Compound, Space group, System, Theory, Volume [Å³/atom], experimental value
Ga5SbAs4, I-4, -, MACE-MPA-0 (machine-learned potential), 25, -
CoNiB2, Amm2, at a pressure of 12 GPa, DFT (r2SCAN), 7, -
Au5Sn, C2/m, -, DFT-PBEsol, 18, Au5Sn (R32): volume 17.88 Å³/atom (diffraction)
BeZn3Hg2S5Se, Cm, -, PET-MAD-S 1.6 (machine-learned potential), 21, -